Computed values

GGA-PBE predicts that HfSnS2Se2 (space group P3m1) has a computed direct band gap of 1.310 eV.
SevenNet-0 (machine-learned potential) gives TiVO4 (space group I-4m2) (started as Pmn21) a structural energy difference relative to the Pmc21 form of -4.69 meV per atom.
LDA predicts that Ca3CS (space group Pm-3m) has a ΔEf of -0.70 eV atom⁻¹.
r²SCAN gives Sc2O3 (space group Pbcn) a V/N of 11.4 Å³/atom. Experimentally, Sc2O3 (Ia-3) has a volume of 11.80 Å³/atom (diffraction).